With PBEsol, we obtain for a neutral Fe-on-Ga antisite in FeCo2Ga4 (I4/mmm) (28-atom cell, from the pure elements) a defect formation energy of 0.79 eV.
With r²SCAN, we obtain for a neutral Ta-on-Pd antisite (Ta_Pd) (site 4 of 4) in Pd9Sb2Ta (P4/mmm) (simulation box of 24 atoms) a density of states within about 0.4 eV of the Fermi level of 0.503 states/eV per atom.
With PBEsol, we obtain for Ti2V10CrMo3 (Pmmm) a volume of 13.6 Å³/atom.
With HSE06, we obtain for Hf substituting for Ca in CaPd4Bi2 (P42/mnm) (1 in 4) a density of states within about 0.4 eV of the Fermi level of 0.400 states/eV per atom.
With r²SCAN, we obtain for Br4HgPb2 (C2/m) a calculated band gap of 1.87 eV.
Calculations on the (100) ordered Ga0.2Al0.8N surface (I-4) (7.0 Å thick film) with LDA yield a calculated band gap of 0.48 eV.
With r²SCAN, we obtain for VW (Fd-3m) a volume of 14.6 Å³/atom.
With MS1, we obtain for GePtSr (P213) (remark: doubtful: it includes the strain energy of another functional's geometry) an energy of formation of -0.94 eV/atom.
With r²SCAN, we obtain for Cd substituting for Ru in NbRu2Al (Fm-3m) (1 in 16) a density of states within about 0.4 eV of the Fermi level of 0.175 states/eV per atom.
With HSEsol, we obtain for the (100) BrLaO surface (P4/nmm) (12.3 Å thick film) a calculated smallest direct gap of 5.106 eV. In the lab, bulk BrLaO (P4/nmm) shows an optical gap of 5.35 eV (powder, diffuse reflectance edge).
Calculations on the (11-20) BaCu2Ni surface (R3m) (6.3 Å thick film) with SevenNet-0 (machine-learned potential) yield a surface energy of 0.80 J/m2.
With HISS, we obtain for S on the I site (S_I) in FeIO6Sr (P312) (1/6 substitution) (remark: not the ground state) a net spin moment of the cell of 29 μB and a largest spin moment on one atom of 4.228 μB.
With PET-OMAD-S (machine-learned potential), we obtain for BaBi3Ti (P63/mmc) a lowest optical phonon at the zone centre (negative if imaginary) of 13.06 cm⁻¹.
With PBEsol, we obtain for Ag8Ni (I4/mmm) a volume of 15.9 Å³/atom.
Calculations on the (100) Ga3Mn surface (P42/mnm) (9.2 Å thick film) with PBEsol (remark: doubtful) yield a work function of 4.19 eV.
With HSE06, we obtain for a neutral native Sr interstitial (Sr_i) in AuNSr6 (C2/m) (32-site supercell, all Δμ = 0 relative to the elemental phases) (remark: doubtful: it includes the strain energy of another functional's geometry) a defect formation energy of 1.62 eV.
With LDA, we obtain for P on the Si site (P_Si) (site 2 of 9) in ordered Ge0.5Si4.5C (Pmm2) (1/36 substitution) (remark: doubtful: it includes the strain energy of another functional's geometry) a substitution energy of -0.40 eV.
With r2SCAN+rVV10, we obtain for the (11-20) corundum-type In2O3 surface (11.0 Å thick film) an ionization energy of 6.89 eV. In the lab, In2O3 (Ia-3) shows an ionisation energy of 8.15 eV.
With r²SCAN, we obtain for La4GeAs2 (I-42d) a density of states within about 0.4 eV of the Fermi level of 0.805 states/eV per atom.
With HSE06, we obtain for the (100) surface of MoNi2Si2 (P4/mbm) (10.1 Å film) a density of states within about 0.2 eV of the Fermi level of 0.385 states/eV per atom.
Calculations on a neutral N vacancy (V_N) (site 6 of 8) in ordered Ge1.5Si1.5N4 (P3) (simulation box of 28 atoms) with r2SCANh yield a calculated gap between filled and empty levels of 0.000 eV.
Calculations on Co2Rh4Ni5 (P-1) with HSE06 (remark: doubtful) yield a net moment of 1.08 μB/atom.
With MACE-MPA-0 (machine-learned potential), we obtain for the (10-10) Al2GaNi4Y surface (R-3m) (3.5 Å thick film) a surface energy of 1.53 J/m2.
Calculations on Ta3B2As (P63/mmc) with TM yield a density of states within about 0.4 eV of the Fermi level of 0.214 states/eV per atom.
Calculations on the (110) CoMoNb2 surface (P4/mmm) (6.7 Å thick film) with PBEsol+DMFT yield a largest lasting moment of a d shell in the paramagnet of 0.710 μB, a largest instantaneous moment of a d shell of 1.776 μB and a mass enhancement of the quasiparticles of 1.473.
With HSE06+D3, we obtain for ZnSe (R-3m) a hole mass (harmonic mean over directions) of 0.453 m_e. When ZnSe (phase not stated) is measured, the hole mass is 0.6 m_e (300 K, zincblende and wurtzite not distinguished).
With HSE06, we obtain for the (11-20) Al3Rh surface (P63/mmc) (4.3 Å thick film) a calculated band gap of 0.00 eV.
Calculations on Co2Ga2Y (I4/mmm) with PBEsol yield a volume of 15.6 Å³/atom.
Calculations on MnFe2Ni (P4mm) with PET-OMat-S (machine-learned potential) yield a lowest optical phonon at the zone centre (negative if imaginary) of 152.9 cm⁻¹.
With HSE06, we obtain for MgPdY (Pnma) a density of states within about 0.4 eV of the Fermi level of 0.502 states/eV per atom.
With PBEsol+DMFT, we obtain for Ni on the Ir site (Ni_Ir) in FeIr2Zn (P4/mmm) (1/16 substitution) a largest lasting moment of a d shell in the paramagnet of 1.377 μB and a largest instantaneous moment of a d shell of 2.181 μB.
Calculations on S on the O site (S_O) (4-fold site) in BaCoO8Se2 (R-3) (1/24 substitution) with PBEsol yield a substitution energy of 2.45 eV.